Calculated properties

| crystal | space group | system | experiment | method | remark | result |
|---|---|---|---|---|---|---|
| Ba2O6SnTi | P4/mmm | - | - | MACE-MPA-0+D3(BJ) (machine-learned potential) | - | mean atomic volume 13.6 A^3/atom |
| Al2MnNi | P4/mmm | (110)-oriented surface, film 5.9 angstroms in thickness | - | PBE | doubtful: it includes the strain energy of another functional's geometry | γ_surf 1.76 J m⁻² |
| Mo2NbS8W | P1 | neutral missing S atom (v_S) (site 6 of 8), 24-site supercell, all Δμ = 0 relative to the elemental phases | - | r²SCAN+D3(BJ) | - | formation enthalpy 3.15 eV |
| TiAu2 | I4/mmm | - | - | AM05 | - | N(E) within ~0.2 eV of E_F 0.716 states/eV per atom; mean magnitude of the group velocity on the Fermi surface 1.628 10⁵ m/s; highest spin moment of any atom 0.038 Bohr magnetons |
| Ge2PbSeTe2 | P3m1 | neutral missing Te atom (v_Te) (6-fold site), 24-site supercell, all Δμ = 0 relative to the elemental phases | - | r2SCAN | - | formation enthalpy 2.13 eV |
| InKTe2 | I4/mcm | (101)-oriented surface, film 8.5 angstroms in thickness | - | RPBE+D3 | - | electron affinity χ 3.27 eV |
| spinel CdIn2O4 | Fd-3m | - | volume = 13.75 Å³/atom (diffraction) | PBE | - | mean atomic volume 14.5 A^3/atom |
| lead(II) sulfide | P6_3mc | neutral missing S atom (v_S), 36-site supercell, μ_Pb at the Pb-rich limit | - | r²SCAN+rVV10 | doubtful | formation enthalpy 1.01 eV |
| FeLa2MnSi2 | P-4m2 | - | - | PBEsol | - | N(E) within ~0.4 eV of E_F 0.924 states/eV per atom; spin polarization near the Fermi level -38.20 %; highest spin moment of any atom 2.423 Bohr magnetons |
| calcium orthostannate | Pbam | - | band gap = 5.05 eV | HSE06@PBE | - | calculated bandgap 4.46 eV |
| lead(II) selenide | I4/mmm | - | PbSe (Fm-3m): volume = 28.71 Å³/atom (diffraction) | LDA | - | mean atomic volume 27.4 A^3/atom |
| TiPtSi2 | Pmn21 | (100) surface, 5.3 Å film | - | PBE | - | vacuum work function 4.44 eV |
| ordered PbS0.5Se0.5 | R-3m | (11-20)-oriented surface, film 8.6 angstroms in thickness | bulk PbS0.5Se0.5 (alloy, Fm-3m): band gap = 0.33 eV (300 K) | PBE | - | calculated bandgap 1.28 eV |
| ordered NiGe0.5Si0.5 | Pmm2 | (110)-oriented surface, film 4.5 angstroms in thickness | - | LDA | - | vacuum work function 4.88 eV |
| indium | I4/mmm | (101)-oriented surface, film 8.1 angstroms in thickness | In (I4/mmm): mean surface energy = 0.63 J/m² (generally measured just below melting point) | MACE-MPA-0 (machine-learned potential) | doubtful | γ_surf 0.31 J m⁻² |
| B2 AgLi | - | (110)-oriented surface, film 13.5 angstroms in thickness | - | revPBE | doubtful: it includes the strain energy of another functional's geometry | γ_surf 0.51 J m⁻² |
| AsCeRh | Pnma | (010)-oriented surface, film 4.3 angstroms in thickness | - | LDA | - | valence band maximum below the vacuum level 4.16 eV |
| iridium(IV) sulfide | Pa-3 | (001)-oriented surface, film 5.7 angstroms in thickness | bulk IrS2 (Pnma): optical gap = 0.9 eV (300 K, direct) | PBEsol | - | calculated bandgap 0.00 eV |
| ordered Ge1.5Si1.5N4 | P-6 | neutral missing N atom (v_N) (next to 3 Si), 28-site supercell | - | PBEsol | doubtful | total spin magnetic moment of the cell 0.407 Bohr magnetons; highest spin moment of any atom 0.042 Bohr magnetons |
| ordered CdSe0.5Te0.5 | P3m1 | (11-20)-oriented surface, film 9.1 angstroms in thickness | - | PBE | - | ⟨d_NN⟩ 2.676 Å; distance between the top and bottom atomic planes of the slab 7.529 Å; smallest interatomic separation 2.600 Å |
| SiO2 | P6222 | - | volume = 13.23 Å³/atom (diffraction) | SevenNet-0 (machine-learned potential) | - | mean atomic volume 14.0 A^3/atom |
| CNTi4 | I-4m2 | (100)-oriented surface, film 4.2 angstroms in thickness | - | LDA | - | N(E) within ~0.2 eV of E_F 0.803 states/eV per atom |
| face-centered cubic gold | - | (110)-oriented surface, film 4.3 angstroms in thickness | work function = 5.2 eV (fcc, single crystal, (110) face) | PBE | - | vacuum work function 5.07 eV |
| LaOS | Cmce | (110)-oriented surface, film 5.4 angstroms in thickness | - | r²SCAN+D3(BJ) | - | valence band maximum below the vacuum level 4.15 eV |
| AlIr | R-3m | (11-20)-oriented surface, film 5.6 angstroms in thickness | - | LDA | - | ⟨d_NN⟩ 2.509 Å; distance between the top and bottom atomic planes of the slab 4.396 Å; smallest interatomic separation 2.474 Å |
| rock-salt silver(I) chloride | - | I incorporated on the Cl sublattice (I_Cl), substitution level 1/16 | undoped AgCl (Fm-3m): band gap = 3.2 eV (indirect) | PBEsol | - | calculated widest DOS gap near the Fermi level E_F 0.651 eV; calculated E_gap (HOMO-LUMO) 0.651 eV |
| CsNbF6 | R-3 | (11-20) surface, 8.0 Å film | - | rSCAN | - | electron affinity χ 3.99 eV |
| BiSbTe3 | - | neutral Te on the Bi site (Te_Bi) in a sheet, 20-site supercell | - | r2SCAN | - | calculated widest DOS gap near the Fermi level E_F 0.260 eV; calculated E_gap (HOMO-LUMO) 0.000 eV |
| ZnSiO3 | Cm | - | - | PBEsol | - | mean separation ⟨d⟩ between zinc and its 4 closest neighbors 1.979 Å |
| dhcp cobalt | P6_3/mmc | (0001)-oriented surface, film 9.9 angstroms in thickness | - | LDA | - | N(E) within ~0.2 eV of E_F 0.984 states/eV per atom; spin polarization near the Fermi level -63.26 %; highest spin moment of any atom 1.667 Bohr magnetons |
| CHf5N4 | I4/m | - | - | MACE-MPA-0 (machine-learned potential) | - | E_form -1.71 eV atom⁻¹ |
| Se5Te | C2 | (100)-oriented surface, film 15.8 angstroms in thickness | - | PBE0@PBE | doubtful: the step to a band edge, which was taken from another method's bands, may not hold here | calculated bandgap 1.42 eV |